Computed values

Calculations on Zn2SiS4 (I-4, #82) with B3LYP yield a net spin moment of 0.00 Bohr magnetons per atom.

With r2SCAN+rVV10, we obtain for HfCu3Te4 (111) (P-43m, #215) a surface formation energy of 0.64 J/m².

Calculations on BeCu2SiTe4 (I-42m, #121) with HSE06+D3 yield a net spin moment of 0.00 Bohr magnetons per atom.

Calculations on the (010) surface of Pd2Cu5Ga (Pbam) with r²SCAN yield a surface formation energy of 1.68 J/m².

Calculations on AuZr3S (Cmcm, #63) (temperature: 300) with Boltzmann equation in PBEsol (remark: without scattering by electrons; metallic, and in good metals electrons carry most of the heat; the lattice part leaves out scattering by electrons, so may be too high) yield a directionally averaged lattice thermal conductivity κl at room temperature from the phonon BTE with PBEsol force constants of 3.83 W m⁻¹ K⁻¹, a phonon thermal conductivity κph in the direction where it is lowest, from the Boltzmann equation with the PBEsol functional at room temperature of 2.43 W m⁻¹ K⁻¹ and a ratio of κph in the most conductive direction to that in the least conductive (300 K, Boltzmann equation, PBEsol) of 2.10.

With r²SCAN, we obtain for GaN a density of 6.11 g/cm³, an energy above the lowest-energy combination of other phases of -646 meV atom⁻¹ and an E_coh of 4.47 eV/atom. In experiments on GaN (P63mc), the density is 6.1 g/cm³ (hexagonal, 293 K) and the cohesive energy is 4.64 eV per atom (wurtzite).

With r²SCAN, we obtain for fergusonite TaLuO4 (C2/c, #15) a r2SCAN electronic dielectric constant of 4.40. In the lab, TaLuO4 (M'-type fergusonite, P2/a, P2/c) shows an electronic permittivity of 4.18 (ceramic, 300 K, infrared reflectivity fit).

With r²SCAN, we obtain for AlZn5Ni6 (001) (P2/m, #10) (spin-unpolarized) a surface formation energy of 1.62 J/m².